First-principles data

We ran LDA on Rb2P5N in Fmmm, no. 69 and found that its volume is 28.2 Å³ per atom.
When Pd2Si in I4/mmm is calculated with TM, the volume is 15.1 Å³ per atom. In the lab, Pd2Si (P-62m) shows a volume of 13.94 Å³/atom (diffraction).
When PbSnFe2 in Imm2, no. 44 is calculated with PBEsol, the volume is 18.1 Å³ per atom.
When OsSrRb2O6 in Fm-3m, no. 225 is calculated with r²SCAN+D3(BJ), the volume is 15.9 Å³ per atom.
We ran r²SCAN on In2Sc3Lu2N7 in R3m, no. 160 and found that its volume is 12.3 Å³ per atom.
We ran LDA on HfSc2SrO6 in P-3m1, no. 164 and found that its volume is 13.0 Å³ per atom.
When GaCuPdBa in R3m, no. 160 ((0001) in-plane biaxial strain of -1.5%) is calculated with r²SCAN, the volume is 22.9 Å³ per atom.
When SrCaSSe in R3m is calculated with LC-ωPBE, the volume is 26.5 Å³ per atom.